Mn2(SO4)3 (P2_1/c) by r²SCAN+U -> G-modulus 33.9 GPa, Young's modulus 85 GPa
PbHfO3 (R-3c) by DFT-PBE -> formation energy from the elements -2.5 eV/atom
ScAlN2 (R-3m) by DFT-HSE06 -> calculated smallest direct gap 3.88 eV
SrCo2H6 (P4/mmm) by DFT-r2SCAN -> magnetic moment per atom 0.2 μ_B/atom
AgAuF8 (C2/m) by DFT-PBE -> D_calc 4.39 g/cm^3, cohesive energy per atom 2.33 eV/atom
RuBe2 (P63/mmc) by DFT-r2SCAN -> calculated VBM–CBM gap 0.0 eV; vs experiment: RuBe2 (phase not stated): band gap = 0 eV (a metal, no gap)
K2PtI6 (P4/mnc) by DFT-r2SCAN -> formation energy from the elements -0.9 eV/atom
CoMn2WO6 (R3) by r²SCAN+U -> D_calc 6.61 g/cm^3
Sc2Re3Al (P6_3/mmc) by DFT-r2SCAN -> volume 17 A^3/atom
SrLuCuFeO5 (P4mm) by r²SCAN+U -> calculated smallest direct gap 1.38 eV
MgZn2As2 (P-3m1) by DFT-r2SCAN -> volume 19 A^3/atom
CHNCl4 (P-1) by r²SCAN+D4 -> volume 20 A^3/atom
Ag2GeS3 (Cc) by DFT-r2SCAN -> volume 22 A^3/atom; vs experiment: Ag2GeS3 (Cmc21): volume = 22.06 Å³/atom (diffraction)
Fe5Si3C (P6_3/mcm) by DFT-PBEsol -> volume 10 A^3/atom
YF3 (Pm-3m) by DFT-r2SCAN -> formation energy from the elements -4.4 eV/atom; vs experiment: YF3 (orthorhombic, Pnma): formation enthalpy = -410.7 kcal/mol (298 K)
MgAu4 (I4/m) by DFT-PBE -> K0 119 GPa
RhBe5 (F-43m) by DFT-r2SCAN -> D_calc 4.72 g/cm^3, E_hull (compound itself excluded from the hull) -44 meV atom⁻¹, cohesive energy per atom 4.46 eV/atom, Fermi-level density of states 0.25 per eV per atom
K2CaSiO4 (I-4) by DFT-r2SCAN -> formation energy from the elements -2.7 eV/atom
Pb4Fe3O8Br (P4/mmm) by r²SCAN+U -> magnetic moment per atom 0.0 μ_B/atom
Sr2ZrN2 (P-3m1) by vdW-DF-cx -> D_calc 5.10 g/cm^3, E_hull (compound itself excluded from the hull) 86 meV atom⁻¹, Fermi-level density of states 0.35 per eV per atom
double perovskite Sr2TmNbO6 by DFT-PBE -> formation energy from the elements -3.1 eV/atom
SrMgHf2O6 (Cmcm) by r²SCAN+U -> volume 13 A^3/atom
SrTc2As2 (I4/mmm) by DFT-r2SCAN -> magnetic moment per atom 0.4 μ_B/atom
CeGdSc2O6 (Pmc21) by r²SCAN+U -> volume 13 A^3/atom